Simulation summary

Q: What does LDA give for TlMnLaMoO₆ (space group F4̄3m, cubic)?
A: The magnetization M is 0.37 μB/atom.

Q: What does PET-OMat-S (machine-learned potential) give for aluminum arsenate (space group P3₁21, trigonal) (+1% (0001) biaxial strain)?
A: The cell volume per atom is 14.8 Å³ per atom.
When unstrained AlAsO4 (P3121) is measured, the volume is 13.68 Å³/atom (diffraction).

Q: What does LDA give for GeBi2S2Te2 (space group R3m) (at 1.5 GPa)?
A: The cell volume per atom is 25.2 Å³ per atom.

Q: What does PBE+D3(BJ) give for 3R-MoSSe (ε_[112̄0] = -1%, uniaxial)?
A: The static ε_r is 14.4.

Task: estimate the PBE result for InBP₂ (space group R3m, rhombohedral) (-1% (0001) biaxial strain).
Answer: density of electronic states g(E) within roughly 0.2 eV on either side of the Fermi level 0.082 states/eV per atom

Q: What does r²SCAN give for a sheet of LaYGeI2 (-1.5% biaxial strain in its plane) (remark: doubtful)?
A: The ionization energy is 4.98 eV.

Task: estimate the rigid-ion Morse (force field) result for Mg2ZnO3 (space group P-3m1) (-3.6% uniaxial strain along [0001]).
Answer: cell volume per atom 9.2 Å³ per atom

Task: estimate the vdW-DF-C09 result for mercuric chloride (space group R3̄m, rhombohedral).
Answer: cell volume per atom 24.6 Å³ per atom
As measured, HgCl2 (Pnma) has a volume of 27.37 Å³/atom (diffraction).

Task: estimate the PBE result for VSnS2Se2 (space group P3m1) (on the lattice of NbSnS2Se2).
Answer: magnetization M 0.18 μB/atom

Task: estimate the MACE-MPA-0 (machine-learned potential) result for NaZn₄Bi₂ (space group R3̄m, rhombohedral).
Answer: elastic stiffness coefficient c11 21.55 GPa, elastic stiffness coefficient c12 32.78 GPa, elastic stiffness coefficient c13 13.08 GPa, elastic stiffness coefficient c33 26.57 GPa and elastic stiffness coefficient c44 -6.91 GPa

Q: What does PET-OMAD-S (machine-learned potential) give for InGa₅N₆ (space group Cm, monoclinic) (ε_[001] = +2%, uniaxial)?
A: The cell volume per atom is 12.2 Å³ per atom.

Task: estimate the PET-MAD-S 1.6 (machine-learned potential) result for CsKTeCl6 (space group F-43m).
Answer: longitudinal sound velocity v_l (polycrystalline) 2.687 km s⁻¹, v_t (polycrystal) 1.512 km s⁻¹ and Debye temperature Θ_D from the average sound velocity 159.6 K